DFT results

YInGe2O7 (space group C2), +1% biaxial strain in the (001) plane by DFT (r2SCAN) → largest O–ligand distance in the first coordination shell 1.769 Å, lattice strain perpendicular to the (001) planes -1.130 %
CrPbS2 (space group R-3m) by PBEsol+DMFT → maximum long-time d-shell magnetic moment in the paramagnetic phase 3.005 μ_B, maximum instantaneous local moment of a d shell 3.243 μ_B
WRh2Cu (space group I4/mmm) by BEEF-vdW → DOS near EF (about ±0.2 eV) 0.482 states/eV per atom, ⟨vF⟩ 5.252 10⁵ m/s
LiPtAl2 (space group Fm-3m) by DFT (PBEsol) → DOS near EF (about ±0.2 eV) 0.240 states/eV per atom, ⟨vF⟩ 10.01 10⁵ m/s, shear modulus (VRH average) 68.64 GPa, Young's modulus (Voigt–Reuss–Hill average) 176.0 GPa, elastic stiffness constant C11 178.0 GPa, elastic stiffness constant C12 112.6 GPa
TaW2NbP4 (space group P-6m2) by PBEsol+SOC (remark: doubtful: it includes the strain energy of another functional's geometry) → formation energy per atom -0.76 eV/atom
MgMnPt2 (space group Pmmm) by SevenNet-0 (machine-learned potential) → atomic volume 15.8 Å3/atom
BaSr2SnO (space group P4/mmm) by MS0 → formation energy per atom -1.55 eV/atom
LiSr2NTe (space group P4/mmm) by DFT (PBEsol) (remark: without LO-TO splitting) → highest optical phonon frequency at Γ 358 1/cm
Rb3BrI2 (space group P-3m1) by DFT (PBEsol) → average electron effective mass 0.34 mₑ
Hf2VMoGa2 (space group P-4m2) by PET-OMat-S (machine-learned potential) → formation energy per atom -0.36 eV/atom
SrBaNBr (space group R-3m) by PET-MAD-S 1.6+D3(BJ) (machine-learned potential) → bulk modulus B 45 GPa
Mg2Hg2Se3Te (space group R3m), +1% biaxial strain in the (11-20) plane by DFT (PBEsol) → atomic volume 29.3 Å3/atom
NaAgYInI6 (space group R3), +1% biaxial strain in the (0001) plane by PET-MAD-S 1.6 (machine-learned potential) → strain-induced change in total energy 0.603 meV per atom, mean in-plane stress σ∥ (positive = tensile) 0.241 GPa
Si2SeS3 (space group C2) by DFT (r2SCAN) (remark: doubtful) → average electron effective mass 0.50 mₑ
ZrPtGa2 (space group Cmcm) by HISS → calculated VBM–CBM gap 0.00 eV
Rh2In2Sn (space group P-3m1), -3% biaxial strain in the (0001) plane by mBEEF → DOS near EF (about ±0.2 eV) 0.378 states/eV per atom, mean in-plane stress σ∥ (positive = tensile) -6.737 GPa
NaLi2AsBr6 (space group R-3) by DFT (r2SCAN) → lattice parameter along the a axis 6.743 Å, c lattice constant 20.60 Å, ρ 3.630 g/cm3, average nearest-neighbor distance ⟨dNN⟩ 2.697 Å
CaMg6Sc (space group P-6m2) by WC → DOS near EF (about ±0.2 eV) 0.820 states/eV per atom
Ca3AlO (space group Pm-3m) by DFT (PBEsol) → formation energy per atom -1.32 eV/atom
ZrCu3NiGa (space group R3m) by DFT (PBEsol) → speed of sound (shear waves, polycrystal) 2.616 km/s, elastic Debye temperature θD 369.7 K
2H-MoTe2 (space group P63/mmc), at 3 GPa by r2SCAN+rVV10 → lattice parameter along the a axis 3.500 Å, c lattice constant 13.66 Å, ρ 8.047 g/cm3, average nearest-neighbor distance ⟨dNN⟩ 2.708 Å, minimum first-shell coordination distance d_min of Te 2.708 Å, largest Te–ligand distance in the first coordination shell 2.708 Å; vs lab value: MoTe2 (2H, P63/mmc) at ambient pressure: a = 3.519, c = 13.964 Å (slightly Te-deficient, MoTe2-x with x 0.01-0.1); MoTe2 (hexagonal, P63/mmc) at ambient pressure: density = 7.7 g/cm³ (298 K)
TaCo2Ni (space group P4/mmm) by DFT (r2SCAN) → calculated VBM–CBM gap 0.00 eV
rhombohedral perovskite lanthanum cobaltite by HSE03 → calculated VBM–CBM gap 2.36 eV; vs lab value: band gap = 0.3 eV (at an unstated temperature, by optical conductivity)
InTiZnGa (space group Pmmm) by DFT (PBEsol) → calculated VBM–CBM gap 0.00 eV
YAgO2 (space group C2/m) by MACE-MPA-0 (machine-learned potential) → formation energy per atom -2.40 eV/atom
LaMn2SbAs (space group Cmcm) by hybrid DFT (HSE06) → calculated VBM–CBM gap 0.00 eV
Cd3Hg2Se5 (space group I-4m2), +2% uniaxial strain along [100] by Stillinger-Weber (force field) → strain-induced change in total energy 2.356 meV per atom, uniaxial stress (+ tensile, − compressive) 1.351 GPa
HfTi2Zr6Ag3 (space group Cmmm) by DFT (PBEsol) → formation energy per atom -0.09 eV/atom
RhCuAl4 (space group P3m1) by DFT-LDA → DOS near EF (about ±0.2 eV) 0.407 states/eV per atom
Mg4Te3S (space group Cm) by GLLB-SC → calculated direct band gap 3.897 eV
Mg2CdZnO4 (space group Cm), +1% biaxial strain in the (001) plane, other dimensions held by DFT (PBEsol) → calculated direct band gap 1.309 eV
ilmenite-type cadmium metastannate by PET-OMat-S (machine-learned potential) → atomic volume 13.6 Å3/atom